When Ga4Sb3N [P-43m] is calculated with PET-OMat-S (machine-learned potential), the cell volume per atom is 24.4 Å^3/atom. When Co2KZn9 [P6/mmm] (P = 3 GPa) is calculated with PBEsol (remark: doubtful: the cell's symmetry or starting geometry may have kept it from a lower structure), the cell volume per atom is 16.1 Å^3/atom. We ran EAM (force field) on B2 AlNi (under biaxial strain of -1% in the (110) plane) and found that its cell volume per atom is 11.2 Å^3/atom. Experimentally, unstrained AlNi (Pm-3m) has a volume of 11.96 Å³/atom (diffraction). When BiF12K2Sb [Cmmm] (uniaxial strain ∥ [100]: -1.5%) is calculated with PET-OMAD-S (machine-learned potential), the cell volume per atom is 17.5 Å^3/atom. When scrutinyite (O2Pb) (under biaxial strain of +2% in the (100) plane) is calculated with PBEsol, the cell volume per atom is 13.9 Å^3/atom. Experiment gives unstrained O2Pb (Pbcn) a volume of 13.49 Å³/atom (diffraction). We ran WC on diamond cubic Si and found that its cell volume per atom is 20.1 Å^3/atom. As measured, it has a volume of 20.02 Å³/atom (298 K, diffraction). When YSc2AlN4 [Cm] is calculated with SevenNet-l3i5 (machine-learned potential), the cell volume per atom is 11.8 Å^3/atom. We ran PBE on GeSiO4 [P21] and found that its cell volume per atom is 15.5 Å^3/atom.